DFT results

According to PBEsol, a (100)-oriented Sr₂TaO₄ surface (I4/mmm) (slab thickness = 4.0 Å) has a density of states within about 0.2 eV of the Fermi level of 0.401 states/eV per atom.

According to HSE06, a Ge_P center (6-fold site) in In₂PSb (P-1) (site fraction 1/9) has a substitution energy of 0.45 eV.

At the TASK level, Bi₄Sb₂Se₄Te₅ (Cm) shows an electron effective mass of 0.21 electron masses.

At the HSE06 level, a Cd_Pd center in SrMgPdGe₂ (I-4m2) (site fraction 1/5) shows a substitution energy of 0.78 eV.

According to vdW-DF3-opt1, a (110)-oriented Y₅CuTe₄ surface (I4/m) (slab thickness = 20.1 Å) (remark: doubtful: the average over energy may be far from the value at the Fermi level itself, and can even change the other way) has a density of states within about 0.2 eV of the Fermi level of 0.502 states/eV per atom.

At the PET-MAD-S 1.6 (machine-learned potential) level, Ta₂NbWC₃ (R3m) (remark: without LO-TO splitting) shows a highest zone-center phonon of 691 cm⁻¹.

According to r2SCAN, Li2InSbSe4 (I-4m2) has a lattice constant a of 5.617 Å, a lattice constant c of 11.33 Å, a density of 5.263 g/cm³, a mean distance to the nearest neighbour of 2.782 Å and a shortest distance between two atoms of 2.737 Å.

At the r2SCAN level, the (001) surface of V2MoGe6 (C222) (6.6 Å film) (remark: doubtful) shows a work function of 4.32 eV.

According to PET-MAD-S 1.6 (machine-learned potential), Ir₃Rh (Pm-3m) has a volume of 14.1 Å³ per atom.

According to PET-MAD-S 1.6 (machine-learned potential), TaZn₃ (P6₃/mmc) has a volume of 14.7 Å³ per atom.

According to PBEsol+U, a (11-20)-oriented AgCuF₆ surface (R-3) (slab thickness = 7.9 Å) (remark: doubtful: it includes the strain energy of another functional's geometry) has a surface energy of 0.36 J/m².

According to LC-ωPBE, Li₂BaSrBi₂ (C2/m) has a computed band gap of 4.93 eV.

According to HSE06, the (100) surface of In5Sn2Bi4 (P2/m) (8.3 Å film) (remark: doubtful) has a work function of 3.87 eV.

At the PBEsol level, Pb4CdTeS4 (Immm) shows a formation energy of -0.47 eV per atom.

At the PBEsol level, LiInS₂ (Pna2₁) shows a volume of 22.5 Å³ per atom. In the lab, LiInS2 (Pna21) shows a volume of 22.43 Å³/atom (diffraction).

According to PBEsol, In₂AlGaS₄ (C2) has a bulk modulus of 24 GPa.

At the HISS level, a (001)-oriented ZrTa₅Ru₆ surface (P2/m) (slab thickness = 6.8 Å) shows a computed band gap of 0.00 eV.

At the HSE06 level, the (110) surface of BeZnTe2 (I-42d) (4.1 Å film) shows an ionization energy of 6.10 eV.

According to r²SCAN+SOC, a neutral Nb vacancy (site 2 of 5) in Ta3Nb5P8 (Cm) (32-atom cell, from the pure elements) (remark: doubtful: it includes the strain energy of another functional's geometry) has a formation energy of 4.68 eV.

At the HSE06 level, a neutral Va_N center (site 1 of 4) in Zn₃GaAlN₄ (Cc) (36-atom simulation cell) shows a computed widest gap near the Fermi level of 1.461 eV, a computed gap between filled and empty levels of 0.459 eV, a net spin moment of the cell of 1 μB and a largest spin moment on one atom of 0.104 μB.

At the r2SCAN level, a neutral Ta_V center in ZrTaV₂Ge₂ (P4mm) (24-atom simulation cell) shows a density of states within about 0.4 eV of the Fermi level of 0.433 states/eV per atom.

According to r2SCAN, a Zn_Au center in Ni₄AuIn (F-43m) (site fraction 1/4) (remark: not the ground state; doubtful) has a lattice constant a of 6.767 Å, a mean distance from the doped site to its 16 nearest neighbours of 2.813 Å and a change in volume per atom of -0.636 %.

At the r2SCAN level, a Ti_Zr center in Sr₂ZrAlO₆ (Fm-3m) (site fraction 1/4) (remark: doubtful) shows a net spin moment of the cell of 3.409 μB.

At the HISS level, the (10-10) surface of Ti3TaNb2Ru6 (P-3m1) (3.8 Å film) shows a computed band gap of 0.00 eV.

According to r2SCAN, Ni6InSb (P4/mmm) has a lattice constant a of 3.690 Å and a lattice constant c of 7.377 Å.

According to HSE12s, a (10-10)-oriented Rh₂NiIn₃ surface (P-3m1) (slab thickness = 11.6 Å) (remark: doubtful: it includes the strain energy of another functional's geometry) has a surface energy of 1.34 J/m².

According to HSE06, a (110)-oriented TiPd surface (P4/mmm) (slab thickness = 15.8 Å) has a density of states within about 0.2 eV of the Fermi level of 1.012 states/eV per atom.

At the r²SCAN+rVV10 level, HFeO₂ (P1) shows a largest spin moment on one atom of 3.945 μB. Experiment gives HFeO2 (Pnma) an ordered moment of 4.45 μB (powder, for Fe, neutron diffraction).

According to PBEsol, Al₅P₂Sb₃ (I-4m2) has a lowest optical phonon at the zone centre (negative if imaginary) of 52.44 cm⁻¹.

According to LDA, a (010)-oriented HfSiC₂ surface (Pmc2₁) (slab thickness = 12.4 Å) has an ionization energy of 4.00 eV.

At the HSE06 level, LaBrI₂ (P2₁/m) shows a computed widest gap near the Fermi level of 3.440 eV and a computed gap between filled and empty levels of 3.440 eV.

At the r²SCAN+SOC level, a (11-20)-oriented Hf₃ZrC₂N₂ surface (R3m) (slab thickness = 6.5 Å) shows a computed band gap of 0.00 eV.